Computed values

At the evGW0 from r2SCAN level, tetragonal Be4 Mg1 Se5 [I-4] shows a minimum direct band gap (evGW0) of 5.00 eV.
According to evGW0 from r2SCAN, cubic Ge3 N4 [P-43m] has a minimum direct band gap (evGW0) of 3.61 eV.
At the evGW0 from r2SCAN level, orthorhombic Al2 Be1 Ge1 N4 [Pmn21] shows a minimum direct band gap (evGW0) of 6.07 eV.
At the evGW0 from r2SCAN level, orthorhombic ordered Sn0.75Ge0.25O2 [Immm] shows a minimum direct band gap (evGW0) of 3.56 eV.
According to evGW0 from r2SCAN, cubic Ca3 Pb1 Se4 [Pm-3m] has a minimum direct band gap (evGW0) of 1.97 eV.
According to evGW0 from r2SCAN, trigonal Al4 Mg3 N6 [P-3m1] has a minimum direct band gap (evGW0) of 2.41 eV.
According to evGW0 from r2SCAN, triclinic Be3 Ge1 N5 P1 [P1] has a minimum direct band gap (evGW0) of 6.04 eV.
At the evGW0 from r2SCAN level, rhombohedral Mg2 N2 Zn1 [R-3m] shows a minimum direct band gap (evGW0) of 3.57 eV.
At the evGW0 from r2SCAN level, Ga2GeAs2 [Imm2] shows a minimum direct band gap (evGW0) of 1.32 eV.
According to evGW0 from r2SCAN, cubic YOF [F-43m] has a minimum direct band gap (evGW0) of 8.86 eV. Experiment gives YOF (R-3m) a band gap of 7.2 eV (powder).
According to evGW0 from r2SCAN, tetragonal Ge1 Mg1 N2 [I-42d] has a minimum direct band gap (evGW0) of 4.61 eV. Experimentally, Ge1 Mg1 N2 (Pna21) has a band gap of 4.28 eV (film, optical transmittance).
At the evGW0 from r2SCAN level, rhombohedral Cd1 Te1 [R3m] shows a minimum direct band gap (evGW0) of 1.97 eV. Experiment gives Cd1 Te1 (sphalerite, F-43m) a band gap of 1.5 eV (at Γ).
At the evGW0 from r2SCAN level, tetragonal Be1 Ge1 N2 [P-42c] shows a minimum direct band gap (evGW0) of 5.18 eV. In experiments on Be1 Ge1 N2 (Pmc21), the band gap is 4.9 eV (powder, diffuse reflectance).
At the evGW0 from r2SCAN level, orthorhombic Al1 Ge1 N4 P1 [I212121] shows a minimum direct band gap (evGW0) of 5.37 eV.